Simulation summary

Within GGA-PBEsol, Al2 Ca3 Ge2 (#71) is found to have a ρel-ph (T = 300 K, lowest-resistivity direction) of 26.14 uOhm cm, a maximum-to-minimum directional resistivity ratio of 10.83, a Ziman resistivity ρe-ph at T = 77 K of 6.69 uOhm cm, a relative temperature coefficient of the electron-phonon resistivity, d(ln ρ)/dT, at 300 K of 0.36 % per K, an electron mean free time in the Drude model at 300 K of 16.9 fs and a PBEsol plasma energy of 2.61 eV.
Cu4 K1 P2 (#166) was studied in GGA-PBE, where its volume equals 17 Å^3/atom.
B4 Na1 Rh4 Sr1 (#22) was studied in anisotropic Eliashberg theory in r2SCAN, where its Tc within anisotropic Migdal-Eliashberg theory at the r2SCAN level equals 0.0 K.
P1 Pd1 Zr1 (#62) was studied in r2SCAN meta-GGA, where its solar absorptivity of a planar surface equals 50 %, its localized surface plasmon resonance quality factor −ε1/ε2 at 633 nm equals 0.00, its R(633 nm) equals 50 %, its luminous transmittance in daylight (10 nm film) equals 22 %, its reflectance difference between polarizations at 633 nm equals 3 points and its median-to-maximum ratio of the plasma frequencies along the three principal axes equals 0.91.
Within HSE06 hybrid DFT, F5 Hg2 O1 Ta1 (#38) is found to have a theoretical electronic band gap of 3.9 eV.
Zr(CO3)F2 (Cmm2) was studied in HSE06 hybrid DFT, where its theoretical electronic band gap equals 5.2 eV.
Within r2SCAN meta-GGA, Ta3Sb5O16 (P1) is found to have a density of 7.16 g cm⁻³, a formation energy ΔEcp relative to the most competing phases of 3 meV per atom and a cohesive energy (E_coh) of 5.61 eV atom⁻¹.
KPtTl (Pnma) was studied in a learned potential, harmonic, on a structure that the potential relaxed and DFT didn't, where its lowest Γ-point optical phonon frequency from a machine-learned potential (negative if imaginary) equals 37 cm-1, its ω_max(Γ) (MLIP, no LO-TO splitting) equals 159 cm-1, its lowest phonon frequency at cell-doubling wavevectors from a machine-learning potential (negative if imaginary) equals 26 cm-1, its largest imaginary phonon frequency from a machine-learning potential (given as negative, 0 if none) equals 0 cm-1, its upper limit of the phonon spectrum predicted by an ML potential equals 161 cm-1 and its ⟨ωph⟩ (ML potential) equals 96 cm-1.
As1 Hg1 O3 (#162) was studied in HSE06 hybrid DFT, where its volume equals 16 Å^3/atom.
Within HSE06 hybrid DFT, Cs2 F1 N1 O3 (#8) is found to have a theoretical electronic band gap of 5.5 eV.
Within HSE06 hybrid DFT, Lu1 Nb1 O6 Ti1 (#143) is found to have a static k value of 31.
Within r2SCAN meta-GGA, Mg1 Na2 S4 Sn1 (#82) is found to have a theoretical electronic band gap of 2.9 eV.
L10 PtZn (P4/mmm) was studied in r2SCAN meta-GGA, where its magnetization M equals 0.0 μB per atom.
Within r2SCAN+rVV10, In2 Mg1 Te3 (#139) is found to have a density of 6.14 g cm⁻³, a formation energy ΔEcp relative to the most competing phases of 56 meV per atom, a cohesive energy (E_coh) of 3.02 eV atom⁻¹ and a Fermi-level density of states of 0.22 per eV per atom.
CaMnSn (P4/nmm) was studied in r2SCAN+rVV10, where its max. atomic moment equals 4.11 μB, its magnetic polarization J equals 0.00 T and its energy by which FM order is favored over the best competing order equals -226 meV per magnetic atom.
Within r2SCAN, from the optical spectrum, C4 Ru1 Sc3 (#71) is found to have a conduction-electron plasma energy of 2.96 eV.
Measurements on CoTiO3 (R-3) find a highest zone-centre phonon of 693 cm⁻¹ (ilmenite, single crystal, 300 K, polarized Raman scattering). Within harmonic phonons (r2SCAN+U, with PBEsol+U's Born charges), ilmenite CoTiO₃ is found to have a lowest optical phonon frequency at Γ from r2SCAN+U (negative if imaginary) of 166 cm-1, a max. phonon frequency at q = 0 (r2SCAN+U, without NAC) of 694 cm-1, a r2SCAN+U frequency of the lowest cell-doubling zone-boundary phonon (imaginary modes listed as negative) of 117 cm-1, an imaginary soft-mode frequency from r2SCAN with a Hubbard U correction (most negative value, 0 if none) of 0 cm-1, a highest lattice vibrational frequency from r2SCAN with a Hubbard U correction of 753 cm-1 and a ⟨ωph⟩ (r2SCAN+U) of 368 cm-1.
Within r2SCAN meta-GGA, H4 I3 In2 P1 (#156) is found to have a high-frequency dielectric constant ε∞ (r2SCAN) of 5.96.
Within HSE06 hybrid DFT, Al1 As1 O6 Sn1 (#149) is found to have a magnetization M of 0.0 μB per atom.
Ca1 P4 Si2 Sr1 (#82) was studied in r2SCAN+rVV10, where its pressure dependence of the mean index of refraction d⟨n⟩/dP equals 20.63 10⁻³ per GPa, its maximum acousto-optical figure of merit n⁶p²/(ρv³) for longitudinal sound waves equals 48.38 10⁻¹⁵ s³/kg and its largest Brillouin scattering figure of merit n⁷p²/ρv equals 2933.4 10⁻⁹ m² s/kg.
Within r2SCAN+rVV10 with independent particles and HSE06's gap, where absorption reaches 1 per μm, Br6 Cu2 Zr1 (#147) (remark: by direct transitions alone, 0.22 eV above the indirect gap) is found to have a photon energy at which the absorption coefficient reaches 1 μm⁻¹ of 2.76 eV.
Ge2 H1 Si1 (#2) was studied in r2SCAN+rVV10, where its mh* along the heaviest direction equals 46.71 m₀, its separation ΔE between the top valence band and the next lower band at the hole band edge equals 0.01 eV, its minimum CB to CB+1 separation ΔE_min around the CBM equals 0.02 eV, its smallest energy separation to the next band among states near the valence band maximum equals 0.00 eV, its splitting between the spin-up and spin-down conduction band minima equals 0.00 eV and its magnitude of the exchange splitting of the valence band edge equals 0.00 eV.
Na3TeF (P63/mmc) was studied in r2SCAN meta-GGA, where its density equals 3.49 g cm⁻³, its formation energy ΔEcp relative to the most competing phases equals 3 meV per atom and its cohesive energy (E_coh) equals 3.13 eV atom⁻¹.
Within at 0 K, r2SCAN, tetragonal Zn₂TiO₄ is found to have a largest clamped electro-optic coefficient of 0.29 pm/V, a clamped (n³r)_max of 3.1 pm/V and a maximum clamped n³r/ε (ε along the applied field) of 0.15 pm/V.
Within GGA-PBEsol, Cu1 K1 La2 S3 Te1 (#63) is found to have a density of 4.56 g cm⁻³.
Within DD-r2SCANH with spin-orbit coupling, Ca1 F3 In1 (#160) is found to have a theoretical electronic band gap of 5.3 eV.
Ga3 Mg4 Sr1 (#123) (wavelength: 800, thickness: 10) was studied in GGA-PBEsol, where its CIE 1976 colour parameter b* equals 4, its CIELAB chroma C*ab equals 4, its solar absorptivity of a planar surface equals 39 %, its luminous transmittance in daylight (10 nm film) equals 18 %, its hyperbolic window width ΔE equals 0.00 eV and its reflectance difference between polarizations at 800 nm equals 5 points.
Within r2SCAN+rVV10, Bi1 Cs1 S2 (#166) is found to have a density of 5.60 g cm⁻³, a formation energy ΔEcp relative to the most competing phases of -27 meV per atom and a cohesive energy (E_coh) of 3.30 eV atom⁻¹.
Li2 P1 Pt1 (#156) was studied in r2SCAN meta-GGA, where its density equals 6.82 g cm⁻³, its formation energy ΔEcp relative to the most competing phases equals -25 meV per atom and its Fermi-level density of states equals 0.30 per eV per atom.
Within r2SCAN meta-GGA, As1 Ni1 Pd1 (#189) is found to have a mean imaginary relative permittivity ε″ due to interband transitions in the 800–2500 nm range of 26.3, a mean absorption cross section per unit volume of a small sphere in water at wavelengths from 700 to 1350 nm of 6.1 μm² per μm³ and a mean absorption cross section per unit volume of a small sphere in water at wavelengths from 400 to 700 nm of 17.1 μm² per μm³.
Within r2SCAN meta-GGA, Cs3 F7 Pb2 (#7) (remark: without LO-TO splitting) is found to have a highest phonon wavenumber at q = 0 (without LO–TO splitting) of 410 cm-1.
Within r2SCAN meta-GGA, Br4 In3 Tl1 (#25) is found to have a mh* along the heaviest direction of 1.71 m₀, a separation ΔE between the top valence band and the next lower band at the hole band edge of 0.46 eV, a minimum CB to CB+1 separation ΔE_min around the CBM of 0.77 eV, a smallest energy separation to the next band among states near the valence band maximum of 0.43 eV, a splitting between the spin-up and spin-down conduction band minima of 0.00 eV and a magnitude of the exchange splitting of the valence band edge of 0.00 eV.